[GW (G0W0 from PBE)] MgZn3O4 [P3m1]: calculated min. direct gap = 2.648 eV; vs experimental value: MgZn3O4 (alloy, P63mc): band gap 3.83 eV (film, optical absorption)
[GGA-PBE] ordered In0.75Ga0.25Sb [P-43m] (remark: doubtful): modulus of rigidity (Hill average) = 14.86 GPa, Hill-averaged Young's modulus = 39.49 GPa, elastic constant C11 = 53.63 GPa, elastic constant C12 = 30.84 GPa, elastic constant C44 = 17.74 GPa, VRH Poisson's ratio = 0.329
[r²SCAN] ordered In0.5Ga0.5As [Pmn21]: average volume per atom = 25.5 Å3/atom
[PET-MAD-S 1.6+D3(BJ) (machine-learned potential)] YIn2N3 [P-3m1]: ΔE_f = -0.72 eV/atom
[r²SCAN] thallium calcium bromide [Pm-3m]: conduction-band effective mass = 0.48 mₑ
[r²SCAN] LaPb2TaO6 [Pmm2]: calculated band gap E_g = 2.25 eV
[GGA-PBE] hcp Re [P63/mmc], +3% biaxial strain in the (11-20) plane: cell length a = 2.823 Å, unit cell dimension c = 4.616 Å, ρ = 19.93 g/cc, average nearest-neighbor distance = 2.715 Å, shortest bond length from Re to its first coordination sphere = 2.715 Å, longest center-to-vertex distance in the Re coordination polyhedron = 2.827 Å; vs experimental value: unstrained Re (hcp, P63/mmc): a = 2.761, c = 4.458 Å (X-ray diffraction); unstrained Re (hexagonal, P63/mmc): density 21 g/cm³ (293.15 K)
[RPBE] BiSbSe2Te, two-dimensional crystal, +2% uniaxial strain along a shortest lattice vector: electron affinity χ = 4.42 eV